First-principles data

Q: What does r2SCAN+rVV10 give for triclinic C12H4I4O2S4 (No. 2) (-0.5% equibiaxial strain in (100))?
A: The volume is 16 Å³/atom.
Measurements on unstrained C12H4I4O2S4 (P-1) find a volume of 17.76 Å³/atom (300 K, diffraction).

Task: estimate the DFT (PBEsol) result for Al4SnSiTe2 (I-4) (on the lattice of Al4SnSiSe2) (remark: doubtful).
Answer: hole mass (harmonic mean over directions) 0.241 m_e

Task: estimate the PET-MAD-S 1.6 (machine-learned potential) result for In5As2Sb3 (R3m).
Answer: lowest optical phonon at the zone centre (negative if imaginary) 26.52 cm⁻¹

Q: What does r2SCAN meta-GGA give for monoclinic Bi2Ba2O5 (No. 14)?
A: The hole mass (harmonic mean over directions) is 1.462 m_e.